Computed values

We ran MACE-MPA-0 (machine-learned potential) on monoclinic PbRu3O8 (space group C2/m) (-3% uniaxial strain along [001]) and found that its volume is 11.9 Å³/atom.
We ran PET-OMat-S (machine-learned potential) on kyawthuite (BiSbO4) and found that its volume is 13.8 Å³/atom. As measured, it has a volume of 12.86 Å³/atom (293 K, diffraction).
We ran DFT (LDA) on cubic Sc2PtLi (space group Fm-3m) and found that its density of states within about 0.2 eV of the Fermi level is 0.649 states/eV per atom and its mean Fermi velocity is 2.617 10⁵ m/s.
When Al2PSb (space group P-4m2) (+3.6% shear strain between [110] and [001]) is calculated with DFT-PBEsol, the computed band gap is 0.45 eV.
We ran PET-OMAD-S+D3(BJ) (machine-learned potential) on trigonal InGaAlP3 (space group P3m1) (+2% biaxial strain in the (0001) plane) and found that its volume is 22.0 Å³/atom.
When orthorhombic ordered Ta0.5Nb0.5C (space group Pmmn) is calculated with SevenNet-l3i5 (machine-learned potential), the lowest optical phonon at the zone centre (negative if imaginary) is 66.71 cm⁻¹.
When tetragonal CaCuF4 (space group I4/mcm) is calculated with DFT-PBE, the largest spin moment on one atom is 0.788 μB.
When orthorhombic ordered Sn0.125Si0.375Ge0.5 (space group Pmm2) (+2% biaxial strain in the (001) plane) is calculated with PET-OMat-S (machine-learned potential) (remark: without LO-TO splitting), the highest zone-center phonon frequency is 376 cm-1.
We ran DFT-PBEsol on monoclinic ordered MgSe0.4Te0.6 (space group Cm) and found that its mean electron effective mass is 0.17 m_e.
We ran MACE-MPA-0 (machine-learned potential) on monoclinic Hf2Zr4C3N3 (space group Cm) and found that its bulk modulus is 268 GPa.
When beta1-NiZn (-0.5% uniaxial strain along [110]) is calculated with DFT-PBEsol, the density of states within about 0.2 eV of the Fermi level is 0.319 states/eV per atom.
We ran HSE06@PBE on tetragonal ordered Sr0.5Ca0.5Mo0.5W0.5O4 (space group I-4) and found that its computed band gap is 5.50 eV.
When trigonal TiTaNbC3 (space group P3m1) is calculated with DFT (LDA), the lattice constant a is 3.096 Å, the lattice constant c is 7.551 Å, the density is 9.478 g/cm³, the mean distance to the nearest neighbour is 2.176 Å, the shortest distance from Ti to its first shell of neighbours is 2.154 Å and the longest distance from Ti to its first shell of neighbours is 2.173 Å.
When marcasite-type RuAs2 (space group Pnnm) is calculated with DFT-PBE, the volume is 17.2 Å³/atom. Experimentally, it has a volume of 16.61 Å³/atom (diffraction).
We ran DFT-r2SCAN on rhombohedral B2O3 (space group R-3c) (+2% biaxial strain in the (0001) plane) and found that its mean electron effective mass is 0.64 m_e.
When trigonal MgGe2PbO5 (space group P3m1) (at 1.5 GPa) is calculated with rVV10, the lattice constant a is 3.358 Å, the lattice constant c is 13.39 Å, the density is 5.804 g/cm³, the mean distance to the nearest neighbour is 2.120 Å, the shortest distance from Mg to its first shell of neighbours is 1.939 Å and the longest distance from Mg to its first shell of neighbours is 1.939 Å.